DFT results

Crystal & Symmetry & System & experiment & Method & Result \\
\hline
SO$_3$ & No. 14 & - & - & DD-RSH-CAM & theoretical minimum direct band gap 11.02 eV \\
BaPtWO6 & P312 & - & - & DFT-LDA & theoretical minimum direct band gap 1.762 eV \\
ordered Mg$_{0.5}$Cd$_{0.5}$Se & No. 122 & - & - & DFT-LDA & theoretical minimum direct band gap 1.467 eV \\
BiAuOSe & No. 67 & on the lattice of YAuOSe & - & HSE03 & theoretical minimum direct band gap 0.703 eV \\
ordered Ge$_{0.2}$Si$_{0.8}$C & No. 119 & on the lattice of SnSi4C5 & - & r2SCAN0 & theoretical minimum direct band gap 3.426 eV \\
CaMg$_2$Sb$_2$ & No. 164 & +1.5% uniaxial strain along [11-20], other dimensions held & - & HSE06 hybrid DFT & theoretical minimum direct band gap 1.931 eV \\
RbCa$_2$Cl$_5$ & No. 71 & - & - & WC & theoretical minimum direct band gap 4.736 eV \\
ordered Mg$_{0.5}$Cd$_{0.5}$Te & No. 115 & -1.2% biaxial strain in the (001) plane & - & HSE06 hybrid DFT & theoretical minimum direct band gap 2.310 eV; E$_{strained}$ − E$_{unstrained}$ 1.376 meV/atom; mean in-plane stress σ$_∥$ (positive = tensile) -0.503 GPa \\
HgZn7S6Se2 & P3m1 & - & - & DD-RSH-CAM & theoretical minimum direct band gap 2.577 eV \\
LiFeO3 & R-3 & - & - & M05-2X & theoretical minimum direct band gap 5.102 eV; max. atomic spin moment m$_s$ 3.226 μB \\
ordered Cs$_{0.5}$Rb$_{0.5}$VN$_2$ & No. 216 & +2% uniaxial strain along [110], other dimensions held & - & GLLB-SC & theoretical minimum direct band gap 1.224 eV \\
moganite (SiO$_2$) & No. 15 & - & SiO2 (P42/mnm): optical gap 8.75 eV (single crystal, 290 K, optical absorption threshold) & HSE06 hybrid DFT & theoretical minimum direct band gap 7.861 eV \\
ZrPtS2Se2 & P3m1 & - & - & rVV10 & theoretical minimum direct band gap 0.827 eV \\
HfSiC$_2$ & No. 26 & -2.4% biaxial strain in the (001) plane & - & HSE06 hybrid DFT & theoretical minimum direct band gap 1.007 eV; E$_{strained}$ − E$_{unstrained}$ 15.45 meV/atom; mean in-plane stress σ$_∥$ (positive = tensile) -7.812 GPa \\
Be$_3$MgSeTe$_3$ & No. 160 & - & - & HSE06 hybrid DFT & theoretical minimum direct band gap 2.453 eV; direction-averaged hole mass m$_h$ (harmonic mean) 0.424 m_0 \\
Sr$_4$Sb$_2$O & No. 107 & - & - & DD-RSH-CAM & theoretical minimum direct band gap 1.943 eV \\
CdHgZn2Se4 & Cm & +2% uniaxial strain along [100] & - & B1WC & theoretical minimum direct band gap 1.159 eV \\
Cs$_3$TlF$_4$ & No. 160 & +2% biaxial strain in the (0001) plane, other dimensions held & - & RS-DDH & theoretical minimum direct band gap 7.583 eV \\
PbAt2 & P63mc & +2.4% uniaxial strain along [11-20] & - & CAM-B3LYP & theoretical minimum direct band gap 4.534 eV \\
ZrSnPtS$_6$ & No. 156 & +2.25% shear strain between [1-100] and [0001] & - & optPBE-vdW & theoretical minimum direct band gap 1.271 eV \\
TiGeO$_4$ & No. 119 & - & - & DFT (PBEsol) & theoretical minimum direct band gap 2.662 eV \\
CsAsTe$_2$ & No. 160 & - & - & HSE06 hybrid DFT & theoretical minimum direct band gap 1.540 eV \\
FrLuTe2 & P63/mmc & - & - & HSE06 hybrid DFT & theoretical minimum direct band gap 2.277 eV \\
BeCdSe$_2$ & No. 8 & - & - & HSE06 hybrid DFT & theoretical minimum direct band gap 2.469 eV \\